DFT results

DFT-PBE predicts that NbTiSi$_2$ (Pmmm) has a density of states within about 0.2 eV of the Fermi level of 0.604 states/eV per atom, a mean Fermi velocity of 4.496 10⁵ m/s, a shear modulus (Hill average) of 63.59 GPa, a Young's modulus (Hill average) of 166.7 GPa, a Poisson's ratio (Hill average) of 0.311 and a longitudinal speed of sound in a polycrystal of 6.583 km/s.
DFT-PBE gives a two-dimensional crystal of NbTe$_2$ (niobium ditelluride) a density of states within about 0.2 eV of the Fermi level of 1.053 states/eV per atom and a mean in-plane Young's modulus of the sheet of 53.86 N/m.
LAK gives YLaN$_2$ (P4/mmm) (constrained to the YLuN$_2$ lattice) a density of states within about 0.2 eV of the Fermi level of 0.122 states/eV per atom.
revPBE gives a sheet of VSnSe4 a density of states within about 0.2 eV of the Fermi level of 0.472 states/eV per atom, a spin polarisation near the Fermi level of 60.22 % and a largest spin moment on one atom of 0.896 μB.
DFT-PBE gives NiCuAl (Cm) (ε_[001] = +2.4%, uniaxial) a density of states within about 0.2 eV of the Fermi level of 0.506 states/eV per atom, an energy relative to the unstrained cell of 1.714 meV/atom and a uniaxial stress, positive in tension of 1.693 GPa.
PBE+D3 predicts that auricupride (AuCu$_3$) ([110], [001] shear strain component = +2.25%) has a density of states within about 0.2 eV of the Fermi level of 0.277 states/eV per atom, a mean Fermi velocity of 8.451 10⁵ m/s and an energy relative to the unstrained cell of 1.551 meV/atom.
SCAN predicts that TaNiAl$_2$ (I$\bar{4}$m2) (ε = -4.5% along [001], all other strain components zero) has a density of states within about 0.2 eV of the Fermi level of 0.719 states/eV per atom and a mean Fermi velocity of 3.301 10⁵ m/s.
DFT-PBE predicts that Cu$_3$Se$_2$ (P$\bar{4}$2$_1$m) (biaxial ε$_∥$ = +2.25%, (001) plane) has a density of states within about 0.2 eV of the Fermi level of 0.834 states/eV per atom.
DFT-r2SCAN predicts that Ti$_2$PdCoSi$_4$ (Pm) (3 GPa) has a density of states within about 0.2 eV of the Fermi level of 0.457 states/eV per atom.
DFT (LDA) gives WReO6 (P4/mmm) a density of states within about 0.2 eV of the Fermi level of 0.165 states/eV per atom.
DFT-PBE gives Pb$_2$CdSeTe$_2$ (I4mm) (remark: doubtful) a density of states within about 0.2 eV of the Fermi level of 0.068 states/eV per atom.
DFT-r2SCAN predicts that B2 cobalt aluminide (ε_[001] = +2.25%, uniaxial) has a density of states within about 0.2 eV of the Fermi level of 0.380 states/eV per atom.
MS2 predicts that FeCoB$_2$ (Amm2) has a density of states within about 0.2 eV of the Fermi level of 0.545 states/eV per atom, a mean Fermi velocity of 2.748 10⁵ m/s, a spin polarisation near the Fermi level of -21.48 % and a largest spin moment on one atom of 1.116 μB.
DFT-PBEsol predicts that GaNbS2Se2 (P2/m) (on the lattice of GaVS2Se2) has a density of states within about 0.2 eV of the Fermi level of 0.321 states/eV per atom.
WC predicts that Pt2Mo-type VNi2 (Immm) (-2% uniaxial strain along [100]) has a density of states within about 0.2 eV of the Fermi level of 0.824 states/eV per atom and a mean Fermi velocity of 3.669 10⁵ m/s.
DFT-PBE predicts that LaVGe3 (P63/mmc) has a density of states within about 0.2 eV of the Fermi level of 0.492 states/eV per atom.
In the lab, Fe0.5Ni0.5 (alloy, Fm-3m) shows an ordered moment of 2.54 μB (single crystal, for Fe, 300 K, disordered, neutron scattering). r2SCAN+rVV10 predicts that NiFe (Pm$\bar{3}$m) has a density of states within about 0.2 eV of the Fermi level of 1.272 states/eV per atom, a mean Fermi velocity of 3.182 10⁵ m/s, a spin polarisation near the Fermi level of -78.00 % and a largest spin moment on one atom of 3.072 μB.
r2SCAN+D4 gives Be$_2$BiBr (P3m1) a density of states within about 0.2 eV of the Fermi level of 0.098 states/eV per atom.
DFT (LDA) gives Fe$_4$Co$_3$Ni (Im$\bar{3}$m) a density of states within about 0.2 eV of the Fermi level of 1.211 states/eV per atom, a spin polarisation near the Fermi level of -75.46 % and a largest spin moment on one atom of 2.567 μB.
DFT (LDA) gives WAsBr (P$\bar{6}$m2) a density of states within about 0.2 eV of the Fermi level of 0.758 states/eV per atom.
DFT-PBEsol gives Cs$_2$SBrF$_6$ (Fm$\bar{3}$m) a density of states within about 0.2 eV of the Fermi level of 0.398 states/eV per atom.
DFT (LDA) gives L12 LaTl$_3$ (Pm$\bar{3}$m) a density of states within about 0.2 eV of the Fermi level of 0.542 states/eV per atom and a mean Fermi velocity of 6.232 10⁵ m/s.
DFT-PBE predicts that Li2InPb (Fm-3m) (+3% biaxial strain in the (001) plane, other dimensions held) (remark: doubtful: the k-mesh, or the interpolation on it, may be too coarse) has a density of states within about 0.2 eV of the Fermi level of 0.400 states/eV per atom and a mean Fermi velocity of 10.43 10⁵ m/s.
SCAN predicts that NbZr$_3$Si$_4$ (Pmmm) has a density of states within about 0.2 eV of the Fermi level of 0.453 states/eV per atom.
DFT (LDA) predicts that TiMoS$_4$ (P$\bar{6}$m2) (constrained to the ZrMoS$_4$ lattice) (remark: doubtful) has a density of states within about 0.2 eV of the Fermi level of 0.264 states/eV per atom.
DFT-r2SCAN gives Cr3Si-type Mo$_3$Os (biaxial ε$_∥$ = +2.4%, (001) plane) a density of states within about 0.2 eV of the Fermi level of 0.999 states/eV per atom, an energy relative to the unstrained cell of 30.27 meV/atom and a mean in-plane stress, positive in tension of 12.64 GPa.
Experimentally, unstrained CaMnSi (P4/nmm) has an ordered moment of 3.27 μB (powder, for Mn, neutron diffraction). DFT (LDA) predicts that CaMnSi (P4/nmm) (+0.75% uniaxial strain along [001]) has a density of states within about 0.2 eV of the Fermi level of 0.751 states/eV per atom, a spin polarisation near the Fermi level of -4.47 % and a largest spin moment on one atom of 1.885 μB.
DFT (LDA) predicts that TaWSe$_4$ (P$\bar{6}$m2) (ε_[11$\bar{2}$0] = +1.5%, uniaxial) has a density of states within about 0.2 eV of the Fermi level of 0.427 states/eV per atom.
RPBE predicts that Ta$_2$WMoC$_4$ (Amm2) (biaxial ε$_∥$ = +3%, (010) plane) has a density of states within about 0.2 eV of the Fermi level of 0.629 states/eV per atom.
DFT-r2SCAN gives Si$_3$GeSn$_2$ (Imm2) (biaxial ε$_∥$ = -1%, (001) plane) (remark: doubtful) a density of states within about 0.2 eV of the Fermi level of 0.042 states/eV per atom.
revPBE predicts that W3Ag (Cmmm) (at 1.5 GPa) has a density of states within about 0.2 eV of the Fermi level of 0.603 states/eV per atom and a mean Fermi velocity of 5.430 10⁵ m/s.
DFT (LDA) predicts that rock-salt ZrN (Fm-3m) (-1.6% uniaxial strain along [110]) has a density of states within about 0.2 eV of the Fermi level of 0.321 states/eV per atom and a mean Fermi velocity of 10.30 10⁵ m/s.